formula  space group  case  expt.  method  remark  result
ZnO  P3m1  +2.4% biaxial strain in the (0001) plane  unstrained ZnO (P63mc): hole mass = 0.59 m_e (overall value)  BLYP  -  hole conductivity effective mass (directional harmonic mean) 0.505 m_0; elastic strain energy 10.97 meV atom⁻¹; average in-plane normal stress (+ tensile, − compressive) 5.481 GPa
Al4B2N4AsP  Cm  on the lattice of Ga4B2N4AsP  -  hybrid DFT (HSE06)  -  electron effective mass 0.32 m_0
EuMg₂Ge₂  #139  -  -  PET-OMat-S (machine-learned potential)  -  formation enthalpy -0.5 eV atom⁻¹
BiSbTe₃  #12  -  -  hybrid DFT (HSE06)  doubtful: it includes the strain energy of another functional's geometry  formation enthalpy 0.0 eV atom⁻¹
InAsO₄ (indium arsenate)  #14  -  -  DFT (LDA)  -  computed smallest direct gap 0.597 eV
Ca2OsBiO6  R-3  -2% biaxial strain in the (0001) plane  -  DFT-PBEsol  -  magnetic moment per atom 0.3 Bohr magnetons per atom
Hf₂Rh₂Zn  #71  -  -  SevenNet-l3i5 (machine-learned potential)  -  B0 165 GPa
C₂H₈ClN₅O  #2  [001] axis strained uniaxially by -4.5%  -  PET-OMAD-S+D3(BJ) (machine-learned potential)  -  elastic strain energy 1.687 meV atom⁻¹; uniaxial stress (tension positive) -0.867 GPa
Ca2Ni2Al  Immm  -  -  DFT-PBEsol  -  near-Fermi-level density of states (DOS, window half-width ≈ 0.2 eV) 0.554 states/eV per atom
NiAuZn₁₀  #44  -  -  PET-OMat-S (machine-learned potential)  -  volume per atom 14 Å³ per atom
K2LiRhF6  Fm-3m  -  -  DFT-PBEsol  -  volume per atom 13 Å³ per atom
LaTaN₂O  #69  -  -  hybrid DFT (HSE06)  -  a 7.887 Å; unit-cell parameter b 8.003 Å; c-axis lattice parameter 8.243 Å; ρ 9.292 g/cm^3; average nearest-neighbor distance 2.140 Å; shortest O–X distance (X in the first shell) 2.032 Å
Mn₃Pt  #115  (100) in-plane biaxial strain of +1.5%  unstrained Mn3Pt (Cu3Au type, Pm-3m): ordered moment = 3 μB (for Mn, 77 K, atomically ordered)  DFT-PBEsol  -  near-Fermi-level density of states (DOS, window half-width ≈ 0.4 eV) 1.050 states/eV per atom; largest on-site spin moment 2.752 μ_B; elastic strain energy 2.219 meV atom⁻¹; average in-plane normal stress (+ tensile, − compressive) 2.135 GPa
Fe₂Ir₅Si  #55  -  -  hybrid DFT (HSE06)  not the ground state  near-Fermi-level density of states (DOS, window half-width ≈ 0.4 eV) 0.294 states/eV per atom; spin polarization around the Fermi energy 27.04 %; largest on-site spin moment 3.719 μ_B
Li₄RhO₄  #87  -  -  BEEF-vdW  -  volume per atom 11 Å³ per atom
perovskite cadmium titanate  #62  [001] axis strained uniaxially by -0.8%  unstrained CdTiO3 (Pnma): band gap = 2.8 eV (powder, diffuse reflectance)  GW (G0W0@PBE)  -  computed VBM–CBM gap 3.7 eV
yttrium orthoaluminate perovskite  -  under biaxial strain of +1% in the (001) plane, other dimensions fixed  -  DFT-PBEsol  doubtful  electron effective mass 1.54 m_0
Fe₄Ir₂GaSi  #115  -  -  PET-OMat-S (machine-learned potential)  -  B0 184 GPa
VPtAl  #194  cell parameters taken from MnPtAl  -  PBEsol+DMFT  -  computed VBM–CBM gap 0.0 eV
Cd₂Bi₂O₇  #12  -  -  SevenNet-0 (machine-learned potential)  -  frequency of the lowest Γ-point optical mode (negative values denote imaginary frequencies) -41.49 cm⁻¹
TiCuB  R-3m  -  -  r2SCAN-L  -  near-Fermi-level density of states (DOS, window half-width ≈ 0.2 eV) 0.557 states/eV per atom; ΔE (vs. P3̄m1 phase) 13.75 meV atom⁻¹
Li₆Bi₂SC₄O₁₆  #203  -  -  MACE-MPA-0 (machine-learned potential)  -  volume per atom 11 Å³ per atom
Fe7Cu  Fm-3m  -  -  hybrid DFT (HSE06)  -  computed VBM–CBM gap 0.0 eV
C₁₆H₈F₆O₆S₂  #2  pressurized to 0.5 GPa  C16H8F6O6S2 (P-1) at ambient pressure: volume = 11.34 Å³/atom (100 K, diffraction)  rVV10  -  volume per atom 11 Å³ per atom